Formula	Symmetry	System	Functional	Result	observed
CoPd	R-3m	under 3 GPa	LDA	mean density of states in a window of roughly ±0.2 eV centred on E_F 1.076 states/eV per atom; average Fermi velocity 3.617 10⁵ m/s; DOS spin polarization near E_F -73.14 %; maximum atom-resolved spin moment 1.907 Bohr magnetons	CoPd (alloy, Fm-3m) at ambient pressure: ordered moment 2 μB (for Co, neutron diffuse scattering)
Ni2HgSi	P4/mmm	at 4 GPa	PBE	mean density of states in a window of roughly ±0.2 eV centred on E_F 0.347 states/eV per atom; average Fermi velocity 6.189 10⁵ m/s	-
ordered Sn0.125Ge0.875	Cm	under 0.5 GPa	PBE	mean density of states in a window of roughly ±0.2 eV centred on E_F 0.039 states/eV per atom	-
CoNiGeSi	P21	(010)-plane biaxial strain: +3%, cell clamped out of plane	RPBE	mean density of states in a window of roughly ±0.2 eV centred on E_F 0.493 states/eV per atom	-
TiAl	P4/nmm	-1.5% uniaxial strain along [100], other dimensions held	vdW-DF-cx	mean density of states in a window of roughly ±0.2 eV centred on E_F 0.909 states/eV per atom; strain energy E_s 2.156 meV atom⁻¹; uniaxial stress σ (positive in tension) -3.059 GPa	-
Ta4PBr	P4mm	-	vdW-DF-cx	mean density of states in a window of roughly ±0.2 eV centred on E_F 0.577 states/eV per atom	-
CaOsS3	Pm-3m	-	TPSS	mean density of states in a window of roughly ±0.2 eV centred on E_F 0.789 states/eV per atom; DOS spin polarization near E_F 7.56 %; maximum atom-resolved spin moment 1.390 Bohr magnetons	-
Nb	Fm-3m	-	WC	mean density of states in a window of roughly ±0.2 eV centred on E_F 1.507 states/eV per atom; average Fermi velocity 5.005 10⁵ m/s	-